Simulation summary

r²SCAN run on Cl substituting for Ni at the metastable form of the coincidence interface of Si-terminated NiSi2(111) with N-terminated TiN(111), most compressed Ni site, solute density 1/0.88 nm⁻², coincidence cell 7:12, twist 10.9°, ε(TiN) = -2.8%, -2.8% (remark: not checked against measurements; an idealized interface, with no sites tried inside the TiN; the clean interface may be only metastable; the solute relaxes over 1 Å off that site) finished: energy of the segregated solute minus that of the solute on a substitutional site in bulk NiSi2 = -3.16 eV
r²SCAN+rVV10 run on monolayer MoS2, etch step F2(g) → 2 F (together on 1 S) (F2 breaking its F-F bond), periodic surface cell, 1.40 nm² in area finished: zero-point contribution to the reaction energy, referenced to the separated reactants and taken to the product = 0.05 eV
ωB97M-V/SMD//B3LYP-D4 run on aqueous cleavage of the Si-O bond of Si(CH3)3-OSi(OH)3 (a cluster model of a silylated oxide or low-k film) by water (helped by NH3), 3 additional explicit water molecules, 1 M etchant, direct pathway without adduct formation (remark: this method missed its lab check) finished: activation free energy at 25 °C (largest rise from the reactants or any earlier minimum) = 89.9 kJ/mol, log10 of the per-bond transition state theory rate in s⁻¹ at 25 °C in 1 M etchant = -3.0, per-bond log_10(k_TST/L mol⁻¹ s⁻¹) at 25 °C in the dilute limit = -3.0
HSE06 run on alpha-quartz SiO2 in P3221, As on Si's site, in its lowest form at each charge (remark: not checked against measurements) finished: Fermi level above EV at which the stable charge state changes between +1 and -1, for a hydrostatic volume change of -1.5% = 4.329 eV, Fermi level above EV at which the stable charge state changes between +1 and -1, for a hydrostatic volume change of +1.5% = 4.233 eV, defect level E(+1/-1) − Ev, (001) biaxial strain of -2% = 4.415 eV, defect level E(+1/-1) − Ev, (001) biaxial strain of +2% = 4.152 eV, CTL (+1/-1) from the valence band edge at -1% strain, [100] uniaxial loading, most favourable orientation = 4.299 eV, CTL (+1/-1) from the valence band edge at +1% strain, [100] uniaxial loading, most favourable orientation = 4.232 eV
HSE06 run on 2H-molybdenum diselenide in P63/mmc, Y-on-Mo substitution (remark: not checked against measurements) finished: most positive thermodynamically stable charge state = 0.00 e
r²SCAN run on interstitial O2 in a-InGaZnO with In:Ga:Zn = 1:2:1, site beside a cavity, triplet O2 when q = 0, no metal–O bond at either end, n-type limit with EF at the CBM, vs. O2 gas (remark: a learned potential made the glass; not checked against measurements, and a related check on crystals missed; without dispersion; one site in one model) finished: formation energy at charge 0 = 0.39 eV, formation energy at charge -1 = -0.15 eV
r²SCAN run on amorphous indium gallium zinc oxide with an atomic ratio of In:Ga:Zn = 2:1:1, O atom (neighbours Zn at 1.94 Å (which has 3 O), Zn at 1.96 Å (4 O), In at 2.16 Å (3 O), In at 2.17 Å (5 O); 2.89 Å from the defect) at an O vacancy holding one H (charge -1; as H on metal; the missing O was bonded to 3 In and 1 Zn; nearest metals Zn at 1.8 Å, In at 2.2 Å, In at 2.7 Å, In at 2.8 Å and In at 3.4 Å) (remark: not checked against measurements; a learned potential made the glass; it may ionize in a larger cell; metals trap two of the electrons, and in HSE06 such forms are almost never as stable as charge +1; without the cell's charged background, about 0.2 eV higher per unit of positive charge; with the core hole its sign may differ) finished: ΔEB(O 1s, initial state) with respect to the pristine-film O average = 0.66 eV, O 1s binding energy shift without final-state effects, relative to the same atom in the absence of the defect = 1.15 eV
rev-vdW-DF2//r²SCAN+rVV10 run on disilazane adsorbed on hydroxylated α-Al2O3(0001), with 15.3 bridging OH per nm², coverage 0.73 per nm², intact (remark: not checked against measurements) finished: E_slab+ads − E_slab − E_ads,free = -0.71 eV
rev-vdW-DF2 run on NH2/NH-terminated β-Si3N4(0001) (6.0 NH2 nm⁻², 6.0 NH nm⁻²), band of the antisymmetric N-H stretch of weakly hydrogen-bonded NH2 bonded to Si (4 modes per cell) at the reacting site before the step N-MoF5* + N2H4 → N-MoF4(NHNH2)* + HF (earlier: MoF6 binds at N-H and loses F as HF; one surface proton had also moved), computational cell 1.5 nm² in area finished: mean length of the bonds involved in the stretch = 1.019 Å
r²SCAN+rVV10 run on H_1 on W(110) finished: minimum adatom–W distance at the TS of the lowest-barrier hop = 1.88 Å, zTS − z_top(clean) for the lowest-barrier hop = 1.35 Å, net atomic charge from Bader analysis at the saddle of the easiest hop = -0.47 e, magnitude of the Hirshfeld atomic spin population N↑ − N↓ of the adatom at the easiest hop's saddle point = 0.00 μB
transition-state theory with Eckart tunneling on ωB97M-V//ωB97X-D3(BJ) run on gas-phase silylation reaction TiBr4 + SiH4 → Ti(SiH3)Br3 + HBr (remark: not checked against measurements) finished: base-10 logarithm of the limiting high-pressure rate constant k∞ in cm³ molecule⁻¹ s⁻¹ at 100 °C = -39.1, base-10 logarithm of the limiting high-pressure rate constant k∞ in cm³ molecule⁻¹ s⁻¹ at 200 °C = -33.3, base-10 logarithm of the limiting high-pressure rate constant k∞ in cm³ molecule⁻¹ s⁻¹ at 300 °C = -29.5, base-10 logarithm of the limiting high-pressure rate constant k∞ in cm³ molecule⁻¹ s⁻¹ at 400 °C = -26.8
rev-vdW-DF2 run on Sb on Te's site in free-standing monolayer 2H-MoTe2 (remark: not checked against measurements) finished: formation energy of the neutral defect relative to solid Sb and solid Te = 1.24 eV
a collision-limit estimate on r²SCAN-D4//PBE0-D3(BJ) run on gas-phase reaction ReO3H → ReO3 + H (remark: not checked against measurements) finished: log10(k∞,max/s⁻¹) at 200 °C = -20.3, log10(k∞,max/s⁻¹) at 300 °C = -13.8, log10(k∞,max/s⁻¹) at 400 °C = -9.2
rev-vdW-DF2 run on H2 adsorbed on Ru(0001) precovered with 1.9 dmbd per nm², 1.59 nm² cell, dmbd: 2,3-dimethylbutadiene (remark: an adsorbed state may be short-lived) finished: net QTAIM charge on the adsorbate = -0.10 e, work function shift upon adsorption = 0.00 eV, highest adsorbate normal-mode frequency (harmonic approximation) = 2010 cm^-1
rev-vdW-DF2//r²SCAN+rVV10 run on Si0.5Ge0.5(100)-(2×1), with one H on each dimer atom, etch step (*Ge)2(*SiH)GeH + H2O(g) → (*Ge)(*SiH)GeH(OH) + *GeH (H2O breaking the Ge-Ge back bond), 1.22 nm² cell (remark: r2SCAN+rVV10 missed its lab check on barriers; one random arrangement of the alloy) finished: intrinsic activation energy (relative to the adsorbed reactant) = 1.58 eV, relative energy of the transition state, with the separated reactants as zero = 1.37 eV, reverse barrier = 0.67 eV, overall energy barrier (largest energy rise from any state to any later state) = 1.58 eV
optB88-vdW//rev-vdW-DF2 run on decomposition of surface-bound SiF3N(CH3)2 to surface-bound N(CH3)2 and SiF3 on silicon-terminated Mo3Si(110) (remark: the same calculation in rev-vdW-DF2 missed its lab check; DFT didn't follow the whole path) finished: activation barrier relative to the adsorbed reactant = 0.40 eV, TS energy vs. gas-phase reactant = -0.28 eV
ωB97M-V//ωB97X-D3(BJ) run on gaseous VI3⁺, doublet, cation of: vanadium triiodide finished: E_elec(S = 3/2) − E_elec(S = 1/2) = 0.49 eV
r²SCAN run on wurtzite gallium nitride in P63mc, H in an interstitial position, charge +1, C3v symmetry, local vibrational mode: the highest of 2, mainly a stretch of N-H finished: mode frequency (harmonic) = 3568 cm^-1, ω_harm (defect H → D) = 2596 cm^-1, harmonic vibrational frequency with one ¹⁴N atom 1.01 Å from the defect's H replaced by ¹⁵N = 3561 cm^-1
B3LYP-D4/C-PCM with no outer waters run on [Ge(HO2)2(OH)4]²⁻ dissolved in water, octahedral, singlet, ligand bound by 2 O, protonated at O ×2; ligand, in any protonation state: peroxide finished: bond length r(O-H) at the H bearing the most positive charge = 0.969 Å, zero-point energy correction = 229.9 kJ/mol, coordination number of the Ge center = 6
RPBE run on Nb2AlC MAX phase in P63/mmc (remark: not checked against measurements) finished: squared Drude plasma frequency (ħω_p)² along a = 26.8 eV², square of the intraband plasma energy along the c axis = 6.07 eV²
B3LYP-D4/C-PCM with no outer waters run on [In(C2H3O2)(H2O)5]2+ (solvent: water), octahedral, singlet, ligand bound by 1 carboxyl O; ligand, in any protonation state: acetate finished: bond length r(O-H) at the H bearing the most positive charge = 0.974 Å, zero-point energy correction = 457.9 kJ/mol, coordination number of the In center = 6
transition-state theory on r²SCAN-D4//PBE0-D3(BJ) run on gas-phase reaction NbO(NMe2)3 → Nb(O)H(NMe2)2 + MeN=CH2 (remark: not checked against measurements; the saddle lies below the separated products) finished: log10 of the high-pressure-limit rate constant in s⁻¹ at 200 °C = -7.0, log10 of the high-pressure-limit rate constant in s⁻¹ at 300 °C = -3.4, log10 of the high-pressure-limit rate constant in s⁻¹ at 400 °C = -0.9
LAK on r²SCAN geometries run on a-InGaZnO4 cooled at a rate of 3 × 10¹² K/s, O atom (bonded to 1 Ga and 3 Zn; 3.24 Å from the defect) at an O vacancy (charge +2; the missing O was bonded to 2 Ga and 1 Zn; nearest metals Ga at 1.9 Å, Zn at 1.9 Å, Ga at 2.0 Å, Zn at 3.2 Å and Zn at 3.3 Å) (remark: such values missed their lab check; a learned potential made the glass) finished: ¹⁷O quadrupole coupling constant (C_Q) = -3.47 MHz
B2GP-PLYP-D3(BJ)//ωB97X-D3(BJ) run on reaction CFBr2I(g) + e⁻ → CFBr2⁺(g) + I(g) + 2e⁻ (remark: this method's mean absolute error is over its lab check's limit) finished: 0 K thermochemical threshold energy = 9.81 eV
r²SCAN with HSE06 band edges run on cubic Cu2O (cuprous oxide) in Pn-3m, Ti-on-Cu substitution (remark: spin-orbit coupling matters here, and is left out; less sure for a partly filled d or f shell; this method missed its lab check) finished: transition level ε(2+/+) measured from the VBM = 0.84 eV, transition level ε(2+/+) measured down from the CBM = 1.20 eV
r²SCAN on r²SCAN+rVV10 geometries run on TiN(111), with a full layer of O in the places of the next N, and H on one O in three, N atom (in H5N2, which has no bond to the surface; bonded to 3 H and N; donating 2 H bonds to O) of reacted N2H4 (turned into H5N2 (with H from the slab, with no bond to the surface)), coverage 1.08 per nm² (remark: an idealized termination; other products may be lower; a charge-transfer final state, so the main line may lie higher) finished: final-state Bader charge of N, including the core-hole charge = -1.08 e, adsorbate Bader electron gain in the core-hole state (overstates charge transfer) = 0.67
r²SCAN run on hexagonal IrLi in P-6m2 finished: cell parameter a = 2.649 Å, c lattice constant = 4.365 Å; vs measured: a = 2.65, c = 4.399 Å (hexagonal, isostructural to LiRh (P-6m2), powder XRD)
rev-vdW-DF2 with HSE06 band edges run on monoclinic Al7InN8 in Cm, Ta in an interstitial position, ordered compound, μi set to the pure elements (remark: a lower state may be missing; an unsure finite-size correction; not checked against measurements) finished: formation energy with the Fermi level at midgap = 7.44 eV, thermodynamically stable charge state at EF = E_VBM + Eg/2 = 3 e
r²SCAN with HSE06 band edges run on hexagonal lanthanum oxide in P-3m1, Ar in an interstitial position, best-case growth conditions for incorporation, μ_Ar = 0 eV with the elemental standard state as zero (remark: a lower state may be missing; the guest may have taken a host atom's site; not checked against measurements) finished: defect formation energy at the valence band maximum (q = +2) = 1.64 eV
HSE06 run on Si0.75Ge0.25(001)/SiO2 interface with Si0.75Ge0.25 pseudomorphically strained to Si, Si dangling bond (backed by two Si and one Ge, a centre of the Pb family) near the interface, 0.9 Å into the Si0.75Ge0.25 from interface 1, total charge 0, reaction: Si-H → H in one of that atom's back bonds (remark: one path at one site in one model; this method missed its lab check) finished: forward energy barrier = 1.76 eV, reverse barrier = 0.09 eV, EFS − EIS = 1.67 eV
r²SCAN+rVV10 run on Si28B6P4O75 glass (a borophosphosilicate with Si, B and P in the atomic proportions 14:3:2), reaction P-O + HF → P-F + H-O of one molecule with one P-O bond, at one 1.57 Å bond picked for a low transition state and for a low product, with the attacked P bonded to 4 O, and the leaving O to 1 P and 1 Si at an angle of 151° to the bond (remark: the glass is a bond-switching model) finished: zero-point vibrational energy correction for the pre-reactive complex with respect to the separated molecule and glass = 0.08 eV, zero-point vibrational energy correction to the reaction energy (isolated molecule and bare glass as reactants) = 0.10 eV
transition-state theory on r²SCAN+rVV10 (no better than guessing on published processes) run on bare W(110) versus amorphous Si3N4 with 4.3 NH2 and 4.3 NH per nm², initial uptake of methoxo(methyl)bis(methylcyclopentadienyl)hafnium after the inhibitor bis(dimethylamino)dimethylsilane (100 Pa; a full layer wherever it stays), precursor at 10 Pa (remark: this method missed its lab check on sticking probabilities; first steps on ideal surfaces, not a film's selectivity; one patch of a glass that a learned potential made; the slab has a lower form; this approach missed its lab check on selectivity; uptake on W(110) may be too high) finished: log10 of the uptake rate ratio of W(110) to Si3N4 at 150 °C = -3.7, log10 of the uptake rate ratio of W(110) to Si3N4 at 250 °C = -2.9, log10 of the uptake rate ratio of W(110) to Si3N4 at 350 °C = -2.3